Calculated properties

- CaTiF6 (Fm-3m): AFQMC on the volume (with the RPA's size correction) B0 (AFQMC) 61 GPa, AFQMC equilibrium volume 17.40 Å3/atom, volume correction ΔV/V from AFQMC -0.5 %; vs measured: bulk modulus 29 GPa (powder, 295 K, high-pressure X-ray diffraction); CaTiF6 (R-3m): volume 16.99 Å³/atom (diffraction)
- monoclinic ThCN (C2/m, #12): AFQMC on the volume (with the RPA's size correction) B0 (AFQMC) 105 GPa, AFQMC equilibrium volume 16.97 Å3/atom, volume correction ΔV/V from AFQMC 0.1 %
- cubic MgTe (F4̄3m, #216): AFQMC on the volume (with the RPA's size correction) B0 (AFQMC) 40 GPa, AFQMC equilibrium volume 33.37 Å3/atom, volume correction ΔV/V from AFQMC -0.1 %; vs measured: MgTe (P63mc): volume 33.00 Å³/atom (diffraction)
- rhombohedral W₂MoN₆ (R32, #155): AFQMC on the volume (with the RPA's size correction) B0 (AFQMC) 353 GPa, AFQMC equilibrium volume 9.42 Å3/atom, volume correction ΔV/V from AFQMC -0.8 %
- cubic antiperovskite Ca₃PN: AFQMC on the volume (with the RPA's size correction and r²SCAN's curve) B0 (AFQMC) 66 GPa, AFQMC equilibrium volume 20.95 Å3/atom; vs measured: volume 21.16 Å³/atom (diffraction)
- monoclinic Cu₂ZnSiSeS₃ (Cm, #8): AFQMC on the volume (with the RPA's size correction) B0 (AFQMC) 80 GPa, AFQMC equilibrium volume 18.71 Å3/atom, volume correction ΔV/V from AFQMC 0.4 %
- tetragonal Ba₂SrSc₂O₆ (I4/mmm, #139): AFQMC on the volume (with the RPA's size correction) B0 (AFQMC) 108 GPa, AFQMC equilibrium volume 15.93 Å3/atom, volume correction ΔV/V from AFQMC -0.3 %
- monoclinic LuOF: AFQMC on the volume (with the RPA's size correction and r²SCAN's curve) B0 (AFQMC) 128 GPa, AFQMC equilibrium volume 13.70 Å3/atom